{"formula": "Zn2SeCl2", "sg": "C2/m, monoclinic", "xc": "r2SCAN+rVV10", "volume [Å³/atom]": 20.2}
{"formula": "InMg2N", "sg": "R-3m, rhombohedral", "xc": "PBEsol", "enthalpy of formation [eV atom⁻¹]": -0.50}
{"formula": "ZnCu2SiSTe3", "sg": "Cm, monoclinic", "xc": "HISS", "volume [Å³/atom]": 24.2}
{"formula": "ScGa3Al2N6", "sg": "P-4m2", "xc": "PET-OMAD-S (machine-learned potential)", "arithmetic mean of the Voigt and Reuss shear moduli [GPa]": 78.71, "Hill-averaged Young's modulus [GPa]": 205.7, "elastic stiffness c11 [GPa]": 331.3, "elastic stiffness c12 [GPa]": 63.01, "elastic stiffness c13 [GPa]": 140.4, "elastic stiffness c33 [GPa]": 248.1}
{"formula": "HgAu2Pt", "sg": "Cmm2, orthorhombic", "xc": "HISS", "calculated bandgap energy [eV]": 0.00}
{"formula": "CsS", "sg": "P-6m2", "xc": "PBEsol", "lowest ω_opt(Γ) (< 0 if imaginary) [cm⁻¹]": 54.41, "average κ_L at 300 K [W/m-K]": 0.470, "lattice contribution to the thermal conductivity normal to the c axis at 300 K [W/m-K]": 0.539, "lattice thermal conductivity parallel to c (300 K) [W/m-K]": 0.334, "Tr(κ_L)/3 at 300 K with zero isotopic mass variance [W/m-K]": 0.470}
{"formula": "Ac2SH4", "sg": "R-3m, rhombohedral", "xc": "DSH", "calculated bandgap energy [eV]": 4.10}
{"formula": "PtLaI", "sg": "P-3m1, trigonal", "case": "biaxially strained by +1.5% in the (0001) plane", "xc": "r2SCAN+D3(BJ)", "volume [Å³/atom]": 32.9}
{"formula": "Zn4Sc3Y", "sg": "P4/mmm, tetragonal", "xc": "SevenNet-0 (machine-learned potential)", "elastic stiffness c44 [GPa]": 22.37, "Poisson's ratio ν_H in the Hill approximation": 0.376, "polycrystalline longitudinal elastic wave velocity v_l [km s⁻¹]": 4.313, "aggregate shear-wave velocity V_S [km s⁻¹]": 1.922, "θ_D^el [K]": 238.2}
{"formula": "InAgCdCa", "sg": "F-43m, cubic", "xc": "r2SCAN+SOC", "calculated bandgap energy [eV]": 0.00}
{"formula": "ZnCuIr2", "sg": "P4mm, tetragonal", "case": "ε_[100] = -0.75%, uniaxial", "xc": "optB88-vdW", "volume [Å³/atom]": 14.0}
{"formula": "NbTaSi2C4", "sg": "P3m1, trigonal", "xc": "r²SCAN", "lowest ω_opt(Γ) (< 0 if imaginary) [cm⁻¹]": 71.91}
{"formula": "La3NiAl5", "sg": "P-62m", "xc": "LDA", "enthalpy of formation [eV atom⁻¹]": -0.43}
{"formula": "Zn3AuCu2", "sg": "P4/mmm, tetragonal", "case": "constrained to the Pt2AuZn3 lattice", "xc": "LDA", "density of states N(E) averaged over approximately E_F ± 0.2 eV [states/eV per atom]": 0.259}
{"formula": "RuGe2", "sg": "Pnnm, orthorhombic", "case": "constrained to the PtGe2 lattice", "xc": "PET-OMat-S (machine-learned potential)", "remark": "without LO-TO splitting", "top zone-centre optical mode [cm⁻¹]": 331}
{"formula": "Ga2Na2S2TeSe", "sg": "Pm, monoclinic", "case": "constrained to the In2Ga2S2TeSe lattice", "xc": "PBEsol0", "calculated smallest valence-to-conduction band gap at the same k-point [eV]": 2.406}
{"formula": "GeSi2", "sg": "I41/amd, tetragonal", "xc": "SCAN", "calculated bandgap energy [eV]": 0.68}
{"formula": "In5PtBa", "sg": "P4/mmm, tetragonal", "xc": "PBEsol", "volume [Å³/atom]": 25.4}
{"formula": "orthorhombic lanthanum scandate", "sg": "Pnma, orthorhombic", "case": "+2.4% axial strain along [010] at fixed cross-section", "expt.": "unstrained LaScO3 (Pnma): band gap = 6.0 eV (onset of optical conductivity)", "xc": "LDA", "calculated smallest valence-to-conduction band gap at the same k-point [eV]": 4.011}
{"formula": "Ru3Ge2", "sg": "P-3m1", "xc": "PBEsol", "remark": "without LO-TO splitting", "top zone-centre optical mode [cm⁻¹]": 265}
{"formula": "CuRh3Al4", "sg": "Pmmm", "xc": "optB88-vdW", "enthalpy of formation [eV atom⁻¹]": -0.86}
{"formula": "CaLaIr2", "sg": "Fm-3m", "xc": "r²SCAN", "density of states N(E) averaged over approximately E_F ± 0.2 eV [states/eV per atom]": 0.517, "mean Fermi velocity ⟨v_F⟩ [10⁵ m/s]": 7.052, "direction-averaged Drude plasma frequency [eV]": 6.059, "direction-averaged ρλ [10⁻¹⁶ Ω m²]": 10.58}
{"formula": "GaTa2C MAX phase", "case": "ε_[1-100] = +2.4%, uniaxial", "xc": "HSEsol", "lowest ω_opt(Γ) (< 0 if imaginary) [cm⁻¹]": 65.86}
{"formula": "BeGeN2", "sg": "I-42d, tetragonal", "case": "biaxially strained by +1.6% in the (100) plane", "xc": "LDA", "energy difference ΔE with respect to the unstrained lattice [meV atom⁻¹]": 4.879, "average of the two in-plane principal stresses (tension taken as positive) [GPa]": 5.369}
{"formula": "B2CO", "sg": "I-42d, tetragonal", "case": "at 5 gigapascals", "xc": "HSE06", "calculated bandgap energy [eV]": 4.23}
{"formula": "Cu2Be", "sg": "I4/mmm, tetragonal", "case": "constrained to the BeAu2 lattice", "xc": "LAK", "density of states N(E) averaged over approximately E_F ± 0.2 eV [states/eV per atom]": 0.360, "mean Fermi velocity ⟨v_F⟩ [10⁵ m/s]": 7.891}
{"formula": "ordered In0.5Al0.5P", "sg": "P3m1, trigonal", "case": "-2.25% axial strain along [0001] at fixed cross-section", "expt.": "In0.5Al0.5P (alloy, F-43m): smallest direct gap = 2.69 eV (film, 5 K)", "xc": "LDA", "calculated bandgap energy [eV]": 1.39}
{"formula": "Zn6ZrY", "sg": "P-6m2, hexagonal", "xc": "LDA", "density of states N(E) averaged over approximately E_F ± 0.2 eV [states/eV per atom]": 0.453}
{"formula": "Al8Au3Ni", "sg": "Pm-3m, cubic", "xc": "HSE06", "lowest ω_opt(Γ) (< 0 if imaginary) [cm⁻¹]": 96.01}
{"formula": "wurtzite CdS", "sg": "P63mc", "case": "+1% uniaxial strain along [0001]", "expt.": "unstrained CdS (P63mc): band gap = 2.4 eV (bulk)", "xc": "HSE06", "calculated bandgap energy [eV]": 2.19}
{"formula": "TiTaO4", "sg": "I41md", "xc": "PBEsol", "density of states N(E) averaged over approximately E_F ± 0.4 eV [states/eV per atom]": 0.515, "spin polarization P close to the Fermi level [%]": 36.99, "maximum spin magnetic moment on a single atom [μ_B]": 0.442}
{"formula": "In2AlAg3Pd3Pt3", "sg": "Cmm2, orthorhombic", "xc": "r²SCAN", "bulk modulus K [GPa]": 149}